Computed values

* B2 TiAu (Pm-3m): DFT (PBEsol) V/N 16.7 Å³ per atom; vs measured: volume = 17.23 Å³/atom (diffraction)
* AlVSe4, nanosheet, +0.75% biaxial strain in its plane: DFT (r2SCAN) calculated bandgap energy 0.00 eV
* Sc2GaAlO6 (Cm): DFT (PBEsol) (remark: doubtful) harmonic average of the effective mass of holes over crystal directions 3.760 m_0
* TiWO5 (Pmn21), -0.8% biaxial strain in the (001) plane: DFT (PBE) largest O–ligand distance in the first coordination shell 2.020 angstrom, ε⊥ (normal to the (001) plane) 0.679 %